At the HSE06+D3(BJ) level, S₂Sb₆SeZn₃ [Cm, #8] shows an E_form of -0.3 eV per atom.
According to SOGGA, AlAs₂Bi₃In₄ [Imm2, #44] has an E_form of 0.0 eV per atom.
At the DFT-PBEsol level, GaMg₂N₄P [Pmn2₁, #31] shows an average volume per atom of 11 Å³/atom.
At the MACE-MPA-0 (machine-learned potential) level, Ga₂GeO₄ [Ama2, #40] ((010) biaxial strain, ε_∥ = +2%, ε_⊥ = 0) shows an E_strained − E_unstrained of 5.302 meV atom⁻¹ and an average in-plane stress (tensile positive) of 2.707 GPa.
According to HISS, AsAu₂Na₄P [Amm2, #38] has a bulk modulus B_0 of 34 GPa.
At the HISS+SOC level, AlAu₂Mg [P4/mmm, #123] shows a calculated bandgap energy of 0.0 eV.
According to DFT (LDA), tungstenite (S₂W) [P6₃/mmc, #194] (-1.5% uniaxial deformation along [11̄00]) has a calculated bandgap energy of 0.8 eV. Experiment gives unstrained S2W (P63/mmc) a band gap of 1.49 eV (scanning tunnelling spectroscopy).
According to DFT-PBEsol, SrZnSi [P63/mmc] has an average volume per atom of 23 Å³/atom.